{"formula": "BeCu2SnS4", "sg": "I-42m", "xc": "PBE0-1/3", "calculated band gap E_g [eV]": 2.74}
{"formula": "Sr2AuO2I", "sg": "No. 166", "xc": "r2SCAN50", "calculated band gap E_g [eV]": 5.97}
{"formula": "chalcopyrite-type BeSiP2", "xc": "evGW0@r2SCAN", "calculated band gap E_g [eV]": 2.00}
{"formula": "3R-molybdenum(IV) selenide", "xc": "DFT (LDA)", "calculated band gap E_g [eV]": 0.70, "measured": "MoSe2 (3-layer polytype, R3m): optical gap 1.4 eV (nanostructure, 2 layers, 4 K, photoluminescence)"}